Computed values

* La3AuZn2 (space group #123): DFT-LDA computed energy band gap 0.00 eV
* Ca2Al2Se5 (space group #164), +0.5% biaxial strain in the (0001) plane: GLLB-SC computed energy band gap 2.37 eV
* SrYNO (space group #123), on the lattice of CaYNO: DFT-LDA computed energy band gap 0.00 eV
* K2PtS2 (space group #71): HSE06 hybrid DFT computed energy band gap 2.39 eV
* Lu2OSeF2 (space group #166): HSE06 hybrid DFT computed energy band gap 3.82 eV
* YGaV2O8 (space group #82): HSEsol computed energy band gap 3.30 eV
* GaAl2N3 (space group #71), at 6 GPa: GGA-PBEsol computed energy band gap 2.81 eV [experiment: GaAl2N3 (alloy, P63mc): band gap 4.87 eV (film, optical transmittance and reflectance)]
* Ca2Cu2PAs (space group #187): HISS computed energy band gap 0.84 eV